Computed values

Task: estimate the DFT-LDA result for cubic Rb$_2$PdH$_6$ [Fm$\bar{3}$m].
Answer: formation energy -0.38 eV/atom

Task: estimate the r2SCAN0 result for monoclinic SrSnSe$_2$ [Cm].
Answer: computed band gap 1.61 eV

Task: estimate the r2SCAN+rVV10 result for rhombohedral V$_6$Mo [R$\bar{3}$] (under biaxial strain of -3% in the (0001) plane).
Answer: density of states within about 0.2 eV of the Fermi level 1.298 states/eV per atom and mean in-plane stress, positive in tension -3.808 GPa

Q: What does DFT (PBEsol) give for monoclinic K$_2$AcLaSe$_4$ [P2/m]?
A: The bulk modulus is 33 GPa.

Task: estimate the vdW-DF3-opt1 result for Ba2ZnSeO6 [Fm-3m] (+2.4% biaxial strain in the (001) plane, other dimensions held) (remark: without LO-TO splitting).
Answer: highest zone-center phonon frequency 558 cm-1

Task: estimate the DFT (PBEsol) result for rhombohedral In$_5$AlSb$_6$ [R3].
Answer: formation energy -0.07 eV/atom

Task: estimate the DFT (PBEsol) result for rhombohedral CdZn$_5$Se$_6$ [R3m] (at the lattice parameters of CdZn$_5$S$_6$).
Answer: computed smallest direct gap 1.282 eV
In the lab, unstrained CdZn5Se6 (alloy, F-43m) shows a band gap of 2.43 eV (295 K, free-exciton photoluminescence).

Task: estimate the r2SCAN meta-GGA result for monoclinic Li$_3$POSe$_3$ [Cm].
Answer: formation energy -1.26 eV/atom